MACE-MPA-0 (machine-learned potential) gives an isolated sheet of GeSb2Se4 a lowest optical phonon at the zone centre (negative if imaginary) of 32.34 cm⁻¹.

SevenNet-0 (machine-learned potential) gives ordered Sn0.1Si0.4Ge0.5 [Cm, No. 8] a lowest optical phonon at the zone centre (negative if imaginary) of 61.20 cm⁻¹.

Measurements on unstrained KZnF3 (Pm-3m) find an electronic permittivity of 2.17 (single crystal, infrared reflectivity at room temperature) and a refractive index of 1.53 (at 589 nm). DFT (r2SCAN) predicts that KZnF3 fluoroperovskite ([001] axis strained by -2.4%, remaining dimensions unchanged) has a lowest optical phonon at the zone centre (negative if imaginary) of 139.1 cm⁻¹, a mean electronic relative permittivity of 2.280, a long-wavelength refractive index (mean over directions) of 1.510 and a birefringence (extraordinary less ordinary index) of -0.001.

PET-OMat-S (machine-learned potential) gives Mn3PtNi8 [P4/mmm] a lowest optical phonon at the zone centre (negative if imaginary) of 95.19 cm⁻¹.

rev-vdW-DF2 predicts that BaSnO2 [Pma2, No. 28] has a lowest optical phonon at the zone centre (negative if imaginary) of -216.9 cm⁻¹.

DFT-PBEsol predicts that ordered Mg0.5Zn0.5O [P-3m1, No. 164] (-2.4% strain applied along the [11-20] axis) has a lowest optical phonon at the zone centre (negative if imaginary) of 78.82 cm⁻¹.

SevenNet-0 (machine-learned potential) gives Ba3TaSn2O9 [P4/mmm] a lowest optical phonon at the zone centre (negative if imaginary) of 61.63 cm⁻¹.

PET-OMAD-S+D3(BJ) (machine-learned potential) predicts that CuPt-ordered Ga0.5Al0.5As [R3m, No. 160] has a lowest optical phonon at the zone centre (negative if imaginary) of 56.39 cm⁻¹.

PET-OMAD-S (machine-learned potential) predicts that TiWN2 [P-6m2, No. 187] (at a pressure of 4 GPa) has a lowest optical phonon at the zone centre (negative if imaginary) of 198.1 cm⁻¹.

DFT-PBE gives Zr4Co4BiSb3 [P-43m, No. 215] a lowest optical phonon at the zone centre (negative if imaginary) of 83.94 cm⁻¹ and a birefringence (extraordinary less ordinary index) of 0.000.

MACE-MPA-0 (machine-learned potential) predicts that Be3MgS2Te2 [R3m, No. 160] has a lowest optical phonon at the zone centre (negative if imaginary) of 53.72 cm⁻¹.

DFT-PBEsol gives RbV2O5 [Pmmn, No. 59] a lowest optical phonon at the zone centre (negative if imaginary) of 60.91 cm⁻¹.

DFT (r2SCAN) gives MoSi2-type Hf2Cu [I4/mmm, No. 139] (biaxial ε∥ = +0.8%, (001) plane) a lowest optical phonon at the zone centre (negative if imaginary) of 124.2 cm⁻¹.

MACE-MPA-0+D3(BJ) (machine-learned potential) predicts that tetragonal NaTaO3 [P4/mbm, No. 127] has a lowest optical phonon at the zone centre (negative if imaginary) of 53.67 cm⁻¹.

PET-OMat-S (machine-learned potential) gives RuCoPdNi [Pmmm, No. 47] a lowest optical phonon at the zone centre (negative if imaginary) of 120.5 cm⁻¹.

DFT-PBEsol gives MgSiNSb [P3m1, No. 156] a lowest optical phonon at the zone centre (negative if imaginary) of 111.0 cm⁻¹.

revPBE+D3(BJ) gives LaCu2 [P6/mmm, No. 191] a lowest optical phonon at the zone centre (negative if imaginary) of 138.0 cm⁻¹.

SevenNet-0 (machine-learned potential) predicts that YAgOTe [R3m, No. 160] has a lowest optical phonon at the zone centre (negative if imaginary) of 76.97 cm⁻¹.

SevenNet-0+D3(BJ) (machine-learned potential) predicts that Cu2InGaO4 [Pmma, No. 51] has a lowest optical phonon at the zone centre (negative if imaginary) of 31.61 cm⁻¹.

DFT-PBE gives EuGe2-type CaSi2 (remark: doubtful: differences from other cells or methods may come from unequal k-meshes, smearings or other settings) a lowest optical phonon at the zone centre (negative if imaginary) of 173.8 cm⁻¹.

MACE-MPA-0 (machine-learned potential) gives B3Al2As5 [C2, No. 5] a lowest optical phonon at the zone centre (negative if imaginary) of 108.1 cm⁻¹.

EAM (force field) predicts that W4Ni3 [Fmm2, No. 42] (remark: doubtful: it relaxed to a cell whose proportions differ from the given one's by over 8%) has a lowest optical phonon at the zone centre (negative if imaginary) of 17.37 cm⁻¹.

DFT-PBEsol gives LiBaAs [P-6m2, No. 187] a lowest optical phonon at the zone centre (negative if imaginary) of 78.59 cm⁻¹.

PET-OMAD-S (machine-learned potential) predicts that HfZrW2S8 [C2/m, No. 12] has a lowest optical phonon at the zone centre (negative if imaginary) of -140.0 cm⁻¹.

rev-vdW-DF2 gives a sheet of SnGeSe2 a lowest optical phonon at the zone centre (negative if imaginary) of 49.56 cm⁻¹.

PET-OMAD-S+D3(BJ) (machine-learned potential) predicts that Al3PAsSb [P3m1, No. 156] (+2% strain applied along the [11-20] axis) has a lowest optical phonon at the zone centre (negative if imaginary) of 48.34 cm⁻¹.

DFT-PBEsol gives SbGaPAs [Pmm2, No. 25] a lowest optical phonon at the zone centre (negative if imaginary) of 35.96 cm⁻¹.

PET-OMat-S (machine-learned potential) predicts that PtCoSi2 [Pmc2_1, No. 26] has a lowest optical phonon at the zone centre (negative if imaginary) of 81.44 cm⁻¹.

DFT-PBE gives TiSiO4 [P-42_1m, No. 113] (remark: doubtful) a lowest optical phonon at the zone centre (negative if imaginary) of -72.68 cm⁻¹.

Stillinger-Weber (force field) predicts that zinc-blende CdTe [F-43m, No. 216] (biaxial ε∥ = -2%, (001) plane) has a lowest optical phonon at the zone centre (negative if imaginary) of 205.0 cm⁻¹.

DFT-PBEsol gives Mg6S2Se3Te [P3m1, No. 156] a lowest optical phonon at the zone centre (negative if imaginary) of 25.94 cm⁻¹, a mean electronic relative permittivity of 4.765 and a long-wavelength refractive index (mean over directions) of 2.183.

PET-MAD-S 1.6 (machine-learned potential) predicts that PbSi3Ge4 [Cm] has a lowest optical phonon at the zone centre (negative if imaginary) of 43.02 cm⁻¹.